We ran HSE06 hybrid DFT on CsRbPdCl6 (F-43m) and found that its calculated band gap is 2.44 eV.

Measurements on bulk Si (Fd-3m) find a band gap of 1.1 eV (bulk). When a (111)-oriented diamond cubic Si surface (Fd-3m) (12.6 Å film, hydrogen-capped) is calculated with HSE06@PBE, the calculated band gap is 1.56 eV.

When a (100)-oriented C1 N4 Si2 surface (Aea2) (13.8 Å film) is calculated with PBE0@PBE, the calculated band gap is 5.87 eV.

Measurements on bulk Te (P3221) find a band gap of 0.33 eV. When a (0001)-oriented trigonal Te surface (11.9 Å film) is calculated with r2SCAN+rVV10, the calculated band gap is 0.35 eV.

In experiments on bulk ZnO (zinc blende, F-43m), the band gap is 3.27 eV. We ran DFT-LDA on a (110)-oriented surface of zinc oxide ZnO (F-43m) (11.3 Å film) and found that its calculated band gap is 1.06 eV.

In the lab, GaAs (F-43m) shows a band gap of 1.43 eV (sphalerite, at Γ). We ran HSE06 hybrid DFT on zinc-blende GaAs (F-43m) and found that its calculated band gap is 1.29 eV.

We ran DFT-LDA on a (11-20)-oriented ordered ZnS0.2Se0.4Te0.4 surface (R3m) (8.3 Å film) and found that its calculated band gap is 1.66 eV.

We ran DFT (PBE) on the (010) surface of Al2GaP2As (Imm2) (11.7 Å film) and found that its calculated band gap is 1.10 eV.

Experimentally, bulk SiC (2H, P63mc) has a band gap of 3.3 eV (indirect). We ran DFT (PBE) on the (10-10) surface of 2H-SiC (P63mc) (5.4 Å film, hydrogen-capped) and found that its calculated band gap is 3.44 eV.

When a (11-20)-oriented film of intermetallic PdAu (about 7 Å thick ({110} on the underlying cubic axes), with Ni for the outermost Pd) is calculated with DFT (PBEsol), the calculated band gap is 0.00 eV.

In the lab, S1 Se1 Sn1 (alloy, P-3m1) shows a band gap of 1.59 eV (nanostructure, diffuse reflectance). When S1 Se1 Sn1 (C2/m) is calculated with PBE+D3(BJ), the calculated band gap is 0.71 eV.

When a nanosheet of ordered GaSe0.5S0.5 is calculated with HSE03, the calculated band gap is 2.69 eV.

We ran HSE06@PBE on a nanosheet of S4 Se2 Sn3 (P-1) (1 layer) and found that its calculated band gap is 2.05 eV.

As measured, bulk FeB (Pnma) has a band gap of 0 eV (a metal, no gap). We ran r2SCAN meta-GGA on a (110)-oriented surface of iron boride FeB (I41/amd) (6.2 Å film) and found that its calculated band gap is 0.00 eV.

When GaBAs2 (P3m1) is calculated with DFT (PBE), the calculated band gap is 0.00 eV.

We ran DFT (PBE) on a (100)-oriented intermetallic PtRu2GaAl2 surface (Cmmm) (4.2 Å film) and found that its calculated band gap is 0.00 eV.